Formula  Symmetry  System  experimental value  Method  Remark  Result
GaS (gallium(II) sulfide)  R3̄m  -  -  r2SCAN+D3(BJ)  -  direction-averaged hole mass mh (harmonic mean) 0.459 m0
D019 trititanium aluminide  -  +1% (112̄0) biaxial strain  unstrained Ti3Al (P63/mmc): volume = 16.72 Å³/atom (300 K, diffraction)  HSE06  -  mean atomic volume 16.6 A^3/atom
Ba₂PtPdPb₄  Amm2  -  -  PET-MAD-S 1.6 (machine-learned potential)  -  enthalpy of formation -0.66 eV atom⁻¹
Mn₃CuAl₄  Pmmm  -  -  PET-OMat-S (machine-learned potential)  -  mean atomic volume 13.0 A^3/atom
Pb₅CdSn₂Se₈  Cm  -  -  N12  -  direction-averaged hole mass mh (harmonic mean) 0.262 m0
C₁₈H₁₂Br₄  P1̄  +2.4% (001) biaxial strain  -  M06-HF  -  theoretical minimum direct band gap 6.796 eV
Sn2BiNbO6  R3  -  -  evGW@r2SCAN  -  theoretical energy gap 3.53 eV
HgZnSe2  Pmc21  -  -  HSE06  -  electron effective mass 0.07 m0
CdHg₃Zn₄Se₈  P3m1  -  -  r2SCAN  -  theoretical minimum direct band gap 0.216 eV
ZnHg₃P₈  C2/m  +0.75% (100) biaxial strain  -  MS-PBEl  doubtful: a label or description may not fit the structure that was computed  electronic density of states near the Fermi level (within about 0.4 eV) 0.157 states/eV per atom
dry ice (carbon dioxide)  -  -  volume = 14.82 Å³/atom (150 K, diffraction)  r2SCAN+rVV10  -  mean atomic volume 13.2 A^3/atom
Ba₂ScN₄  I4/mmm  -  -  SevenNet-l3i5 (machine-learned potential)  -  isotropic shear modulus μ (Hill approximation) 22.74 GPa; VRH-averaged elastic modulus E 60.64 GPa; c11 125.2 GPa; c12 32.29 GPa; c13 32.40 GPa; c33 103.4 GPa
Pb₂FeAsO₆  Fm3̄m  -  -  r2SCAN  not the ground state  mean atomic volume 11.7 A^3/atom
PtSe2  P63/mmc  -  -  LDA  doubtful: it includes the strain energy of another functional's geometry  enthalpy of formation 0.00 eV atom⁻¹
C₃Si₇  Cm  -  -  v2-sregTM  -  electronic density of states near the Fermi level (within about 0.2 eV) 0.103 states/eV per atom
Sn₅STe₄  Imm2  +1.5% (100) biaxial strain  -  r2SCAN  -  mean atomic volume 32.4 A^3/atom